First-principles data

Task: estimate the RPBE result for tetragonal LiIn3As2Se2 (space group P-4m2).
Answer: conduction-band effective mass 0.07 m_0

Task: estimate the DFT (LDA) result for trigonal Zn2SSe (space group P3m1) ((0001) biaxial strain, ε = -1.6%).
Answer: hole effective mass (harmonic mean over directions) 0.335 m_0

Task: estimate the DFT (PBE) result for BaCaTiNbO6 (space group P4mm).
Answer: D(E_F) 0.221 states/eV per atom

Q: What does DFT (r2SCAN) give for niccolite (nickel monoarsenide)?
A: The calculated energy band gap is 0.00 eV.
In experiments on it, the band gap is 0 eV (niccolite, metallic, no gap).

Q: What does DFT (r2SCAN) give for orthorhombic TaNb4N5 (tantalum niobium nitride) (space group Amm2) ((001) biaxial strain, ε = +2.25%)?
A: The a is 2.944 Å, the lattice constant b is 3.017 Å, the lattice constant c is 25.25 Å, the density is 9.220 g/cm3, the average nearest-neighbor distance is 2.237 Å and the smallest first-neighbour distance of nitrogen is 2.217 Å.

Q: What does DFT (PBEsol) give for tetragonal intermetallic IrMn (space group P4/mmm) ((001) biaxial strain, ε = +1.2%)?
A: The a is 2.696 Å, the lattice constant c is 3.539 Å, the density is 15.95 g/cm3, the average nearest-neighbor distance is 2.601 Å, the smallest first-neighbour distance of iridium is 2.601 Å and the maximum first-shell Ir–neighbour separation r_max is 2.696 Å.
In the lab, unstrained IrMn (P4/mmm) shows a = 2.726, c = 3.643 Å (diffraction).

Q: What does hybrid DFT (HSE06) give for trigonal K2PtSi2 (potassium platinum silicide) (space group P-3m1) (remark: doubtful: the step to a band edge, which was taken from another method's bands, may not hold here)?
A: The calculated energy band gap is 0.15 eV.

Task: estimate the DFT (r2SCAN) result for hexagonal intermetallic Ti3Bi (space group P6_3/mmc) (remark: doubtful: differences from other cells or methods may come from unequal k-meshes, smearings or other settings).
Answer: frequency of the lowest Γ-point optical mode (negative values denote imaginary frequencies) 17.59 1/cm

Q: What does DFT (PBE) give for hexagonal La4TiCAs4 (space group P-6m2) (under an applied pressure of 2 GPa) (remark: doubtful)?
A: The D(E) averaged from about 0.2 eV below to about 0.2 eV above E_F is 0.321 states/eV per atom.

Task: estimate the GW (G₀W₀@PBE) result for wurtzite zinc(II) oxide (space group P6_3mc).
Answer: calculated energy band gap 2.02 eV
Measurements on ZnO (P63mc) find a band gap of 3.2 eV (bulk).

Q: What does DFT (PBE) give for CdZnTe2 (space group Pmm2) (+0.5% biaxial strain in the (001) plane)?
A: The cell volume per atom is 32.9 Å³/atom.

Q: What does DFT (r2SCAN) give for B1 lithium chloride ((110) biaxial strain, ε = -1%)?
A: The calculated energy band gap is 7.33 eV.
In the lab, unstrained LiCl (NaCl structure, Fm-3m) shows a band gap of 9.4 eV.